crystal  space group  experiment  method  result
Li₄NiTaO₆  C2  -  r2SCAN+U  shortest Ni–O distance 1.88 Å; shortest Ta–O distance 1.96 Å; shortest Li–O distance 2.02 Å
Er₂Pd₂Pb  P4/mbm  -  DFT-r2SCAN  density of states at the Fermi level 0.53 per eV per atom
Fe₂MnSn  I4mm  -  DFT-r2SCAN  Fe 3d electron count per atom (filled states) 6.8; occupied Fe 3d band center relative to the Fermi level -2.78 eV; Mn 3d electron count per atom (filled states) 5.7; occupied Mn 3d band center relative to the Fermi level -3.02 eV; Sn 5s electron count per atom (filled states) 1.4; occupied Sn 5s band center relative to the Fermi level -8.78 eV
CaYPd₆  P4/mmm  -  DFT-r2SCAN  wavelength of the dip in R(λ) 620 nm; dip reflectance 42 %
NaLiGe₂Br₆  C2/c  -  r2SCAN+rVV10  zz component of the Na electric-field-gradient tensor in its principal axis system -0.28 ×10²¹ V/m²; (Vxx − Vyy)/Vzz at the Na site 0.08; absolute value of the nuclear quadrupole coupling constant of sodium 0.709 MHz; highest zero-field quadrupole resonance frequency of the Na nuclei 0.355 MHz; zz component of the Li electric-field-gradient tensor in its principal axis system 0.052 ×10²¹ V/m²; (Vxx − Vyy)/Vzz at the Li site 0.70
ScMgGe  P-62m  -  DFT-r2SCAN  reflectivity (450 nm) 54 %; reflectivity (550 nm) 51 %; reflectivity (633 nm) 49 %; reflectivity (650 nm) 48 %
GeO₂  Ima2  GeO2 (P3221): refractive index = 1.695 (single crystal, at 589 nm, in the basal plane, polarizing microscope); GeO2 (quartz type, P3121): refractive index = 1.724 (single crystal, at 589 nm, along c)  r2SCAN shifted to the HSE06 gap  refractive index along the a axis at 589 nm 1.51; refractive index nb at 589 nm 1.53; c-axis refractive index at 589 nm 1.53
MoRuSi  Pnma  -  DFT-r2SCAN  bare conduction-electron plasma energy Ep 2.36 eV; minimum unscreened ħω_p over polarizations 2.19 eV; lowest bulk plasmon energy 23.66 eV; solar absorptance of an opaque sample 39 %; visible light transmittance of a 10 nm film 13 %; spectral width of the hyperbolic regime 0.00 eV
ScHf₃Zr₃N₈  R-3m  -  DFT-r2SCAN  elastic stiffness C11 476 GPa; elastic stiffness C12 123 GPa; elastic stiffness C13 139 GPa; elastic stiffness C33 457 GPa; elastic stiffness C44 190 GPa; elastic stiffness C14 -22.2 GPa
Ba₈IrPt₂  C2/m  -  DFT-r2SCAN  average QTAIM charge of Ba 0.74 e; average QTAIM charge of Ir -2.08 e; average QTAIM charge of Pt -1.77 e
Al₅As₃S₃  Pmm2  -  DFT-r2SCAN  elastic stiffness C11 124 GPa; elastic stiffness C12 12.5 GPa; elastic stiffness C13 35.1 GPa; elastic stiffness C22 112 GPa; elastic stiffness C23 33.0 GPa; elastic stiffness C33 75.8 GPa
YAuSb  P63/mmc  -  DFT-r2SCAN  K0 79 GPa